First-principles data

formula & space group & theory & remark & result & measured \\
\hline
zincblende GaAs & F$\bar{4}$3m & PET-OMAD-S (machine-learned potential) & - & shear modulus (Hill average) 37.59 GPa; Young's modulus (Hill average) 94.23 GPa; elastic constant C11 97.14 GPa; elastic constant C12 46.93 GPa; elastic constant C44 49.27 GPa; Poisson's ratio (Hill average) 0.253 & shear modulus 46.6 GPa, Young's modulus 119 GPa (single crystal), C11 118.8 GPa (zinc blende), C12 53.8 GPa (zinc blende, 300 K), C44 59.4 GPa (zincblende, single crystal, pure), Poisson's ratio 0.244 (isotropic average of measured elastic constants) \\
Zn$_{5}$S$_{4}$Te & I$\bar{4}$m2 & SevenNet-0 (machine-learned potential) & - & shear modulus (Hill average) 23.84 GPa; Young's modulus (Hill average) 63.66 GPa; elastic constant C11 102.7 GPa; elastic constant C12 38.03 GPa; elastic constant C13 53.09 GPa; elastic constant C33 85.57 GPa & - \\
ZrSn2O6 & P-31m & r²SCAN & - & shear modulus (Hill average) 101.8 GPa; Young's modulus (Hill average) 261.4 GPa; elastic constant C11 357.5 GPa; elastic constant C12 161.5 GPa; elastic constant C13 147.2 GPa & - \\
Cu$_{4}$ZnSn & F$\bar{4}$3m & PET-MAD-S 1.6 (machine-learned potential) & - & shear modulus (Hill average) 42.33 GPa; Young's modulus (Hill average) 113.2 GPa; elastic constant C11 162.2 GPa; elastic constant C12 93.17 GPa; elastic constant C44 48.51 GPa; Poisson's ratio (Hill average) 0.338 & - \\
ScNbO$_{4}$ & F$\bar{4}$3m & vdW-DF3-opt1 & - & shear modulus (Hill average) 11.55 GPa; Young's modulus (Hill average) 32.99 GPa; elastic constant C11 87.46 GPa; elastic constant C12 71.79 GPa; elastic constant C44 14.98 GPa & - \\
Ag$_{2}$ZnGa & I$\bar{4}$m2 & MACE-MPA-0 (machine-learned potential) & - & shear modulus (Hill average) 13.31 GPa; Young's modulus (Hill average) 37.49 GPa; elastic constant C11 82.18 GPa; elastic constant C12 71.97 GPa; elastic constant C13 54.61 GPa; elastic constant C33 91.98 GPa & - \\
InAl$_{4}$As$_{3}$P$_{2}$ & Imm2 & PET-OMAD-S (machine-learned potential) & - & shear modulus (Hill average) 34.81 GPa; Young's modulus (Hill average) 89.61 GPa; Poisson's ratio (Hill average) 0.287; Vickers hardness (empirical estimate) 5.256 GPa; longitudinal speed of sound in a polycrystal 5.607 km/s; transverse speed of sound in a polycrystal 3.064 km/s & - \\
CaLaYAg & P4mm & PET-OMat-S (machine-learned potential) & - & shear modulus (Hill average) 14.59 GPa; Young's modulus (Hill average) 37.24 GPa; elastic constant C11 50.17 GPa; elastic constant C12 15.56 GPa; elastic constant C13 21.41 GPa; elastic constant C33 34.25 GPa & - \\
W$_{4}$Se$_{3}$STe$_{4}$ & Cm & PET-OMAD-S+D3(BJ) (machine-learned potential) & - & shear modulus (Hill average) 43.27 GPa; Young's modulus (Hill average) 106.7 GPa; highest zone-centre vibration of the computed cell 368.8 cm⁻¹; energy of mixing from WSeTe and WSTe in the Pm structure 2.496 meV/atom; Poisson's ratio (Hill average) 0.233 & - \\
LaAuZn2Ge & Imm2 & PET-OMat-S (machine-learned potential) & - & shear modulus (Hill average) 33.98 GPa; Young's modulus (Hill average) 89.30 GPa; Poisson's ratio (Hill average) 0.314; longitudinal speed of sound in a polycrystal 3.780 km/s; transverse speed of sound in a polycrystal 1.968 km/s; elastic Debye temperature 239.9 K & - \\
SnPtS4 & Imma & GGA-PBEsol & - & shear modulus (Hill average) 28.80 GPa; Young's modulus (Hill average) 71.27 GPa; Poisson's ratio (Hill average) 0.237; longitudinal speed of sound in a polycrystal 3.867 km/s; transverse speed of sound in a polycrystal 2.269 km/s & - \\
Sr$_{2}$MgBi$_{2}$ & Cmc2$_{1}$ & GGA-PBEsol & - & shear modulus (Hill average) 17.02 GPa; Young's modulus (Hill average) 42.67 GPa; Poisson's ratio (Hill average) 0.253; longitudinal speed of sound in a polycrystal 2.949 km/s; transverse speed of sound in a polycrystal 1.695 km/s & - \\
NaSrLaBr$_{6}$ & P3 & GGA-PBEsol & - & shear modulus (Hill average) 15.37 GPa; Young's modulus (Hill average) 40.02 GPa; elastic constant C11 50.23 GPa; elastic constant C12 21.83 GPa; elastic constant C13 27.56 GPa & - \\
RbKZn2P2 & P-3m1 & PET-OMAD-S (machine-learned potential) & - & shear modulus (Hill average) 28.36 GPa; Young's modulus (Hill average) 68.51 GPa; elastic constant C11 117.1 GPa; elastic constant C12 32.41 GPa; elastic constant C13 9.83 GPa; elastic constant C33 50.79 GPa & - \\
InAlO$_{3}$ & R3c & PET-OMAD-S (machine-learned potential) & - & shear modulus (Hill average) 95.01 GPa; Young's modulus (Hill average) 241.1 GPa; elastic constant C11 362.5 GPa; elastic constant C12 152.9 GPa; elastic constant C13 94.20 GPa; elastic constant C33 223.4 GPa & - \\
Mg4VO5 & I4/m & PET-OMat-S (machine-learned potential) & not the ground state & shear modulus (Hill average) 109.5 GPa; Young's modulus (Hill average) 261.5 GPa; elastic constant C11 284.6 GPa; elastic constant C12 72.33 GPa; elastic constant C13 72.19 GPa; elastic constant C33 279.7 GPa & - \\
CsCuC2 & P4/mmm & PET-OMat-S (machine-learned potential) & - & shear modulus (Hill average) 10.89 GPa; Young's modulus (Hill average) 28.99 GPa; elastic constant C11 20.47 GPa; elastic constant C12 19.23 GPa; elastic constant C13 2.41 GPa; elastic constant C33 257.2 GPa & - \\
Mo$_{6}$RuAg & Pm$\bar{3}$ & PET-OMat-S (machine-learned potential) & - & shear modulus (Hill average) 76.00 GPa; Young's modulus (Hill average) 205.8 GPa; elastic constant C11 370.7 GPa; elastic constant C12 165.9 GPa; elastic constant C44 62.17 GPa; Poisson's ratio (Hill average) 0.354 & - \\
LiGaSe2 & I-42d & MACE-MPA-0+D3(BJ) (machine-learned potential) & - & shear modulus (Hill average) 19.03 GPa; Young's modulus (Hill average) 49.49 GPa; elastic constant C11 56.41 GPa; elastic constant C12 28.08 GPa; elastic constant C13 36.61 GPa; elastic constant C33 57.94 GPa & - \\
Y2NiSi & Amm2 & MACE-MPA-0 (machine-learned potential) & - & shear modulus (Hill average) 31.35 GPa; Young's modulus (Hill average) 82.08 GPa; Poisson's ratio (Hill average) 0.309; longitudinal speed of sound in a polycrystal 4.702 km/s; transverse speed of sound in a polycrystal 2.473 km/s; elastic Debye temperature 296.4 K & - \\
PdAuCuZn & Pmmm & SevenNet-l3i5 (machine-learned potential) & - & shear modulus (Hill average) 34.11 GPa; Young's modulus (Hill average) 94.41 GPa; Poisson's ratio (Hill average) 0.384; longitudinal speed of sound in a polycrystal 3.863 km/s; transverse speed of sound in a polycrystal 1.677 km/s; elastic Debye temperature 229.7 K & - \\
In$_{5}$B$_{2}$AsSb$_{6}$ & R3m & PET-OMAD-S (machine-learned potential) & - & shear modulus (Hill average) 19.82 GPa; Young's modulus (Hill average) 52.61 GPa; elastic constant C11 73.08 GPa; elastic constant C12 33.78 GPa; elastic constant C13 35.06 GPa; elastic constant C33 110.4 GPa & - \\
CaCrO$_{4}$ & I4$_{1}$/amd & GGA-PBEsol & - & shear modulus (Hill average) 29.47 GPa; Young's modulus (Hill average) 78.48 GPa; elastic constant C11 143.8 GPa; elastic constant C12 23.12 GPa; elastic constant C13 47.63 GPa; elastic constant C33 187.8 GPa & - \\
Sc2Ru4ZnGa & P4/mmm & MACE-MPA-0 (machine-learned potential) & - & shear modulus (Hill average) 61.11 GPa; Young's modulus (Hill average) 160.9 GPa; elastic constant C11 232.6 GPa; elastic constant C12 95.05 GPa; elastic constant C13 111.5 GPa; elastic constant C33 215.6 GPa & - \\
Sc$_{2}$Mn$_{3}$Fe & R$\bar{3}$m & SevenNet-0 (machine-learned potential) & - & shear modulus (Hill average) 45.31 GPa; Young's modulus (Hill average) 123.9 GPa; elastic constant C11 219.5 GPa; elastic constant C12 133.5 GPa; elastic constant C13 119.3 GPa; elastic constant C33 220.9 GPa & - \\
Co$_{5}$Si & Cmmm & PET-OMat-S (machine-learned potential) & - & shear modulus (Hill average) 88.60 GPa; Young's modulus (Hill average) 227.0 GPa; Poisson's ratio (Hill average) 0.281; longitudinal speed of sound in a polycrystal 5.904 km/s; transverse speed of sound in a polycrystal 3.257 km/s; elastic Debye temperature 490.4 K & - \\
Au$_{2}$InGaTe$_{4}$ & I$\bar{4}$2m & GGA-PBEsol & - & shear modulus (Hill average) 16.26 GPa; Young's modulus (Hill average) 44.20 GPa; elastic constant C11 65.52 GPa; elastic constant C12 45.27 GPa; elastic constant C13 45.98 GPa; elastic constant C33 64.17 GPa & - \\
In4LiI5 & R-3m & PET-OMat-S (machine-learned potential) & - & shear modulus (Hill average) 5.29 GPa; Young's modulus (Hill average) 14.12 GPa; elastic constant C11 17.23 GPa; elastic constant C12 10.42 GPa; elastic constant C13 12.91 GPa; elastic constant C33 25.29 GPa & - \\
HfTa$_{2}$C$_{3}$ & P$\bar{3}$m1 & GGA-PBEsol & - & shear modulus (Hill average) 78.03 GPa; Young's modulus (Hill average) 211.4 GPa; Poisson's ratio (Hill average) 0.355 & - \\
Sr2V2O7 & C2/m & PET-MAD-S 1.6 (machine-learned potential) & - & shear modulus (Hill average) 24.35 GPa; Young's modulus (Hill average) 65.02 GPa; Poisson's ratio (Hill average) 0.335; longitudinal speed of sound in a polycrystal 5.240 km/s; transverse speed of sound in a polycrystal 2.611 km/s; elastic Debye temperature 343.0 K & - \\
LaPdNiZn & R3m & SevenNet-l3i5 (machine-learned potential) & - & shear modulus (Hill average) 29.32 GPa; Young's modulus (Hill average) 79.97 GPa; elastic constant C11 143.5 GPa; elastic constant C12 80.70 GPa; elastic constant C13 74.73 GPa; elastic constant C33 135.1 GPa & - \\
RbNaLi$_{2}$Se$_{2}$ & P4mm & PET-OMat-S (machine-learned potential) & - & shear modulus (Hill average) 10.61 GPa; Young's modulus (Hill average) 26.93 GPa; elastic constant C11 47.87 GPa; elastic constant C12 3.01 GPa; elastic constant C13 11.92 GPa; elastic constant C33 27.81 GPa & - \\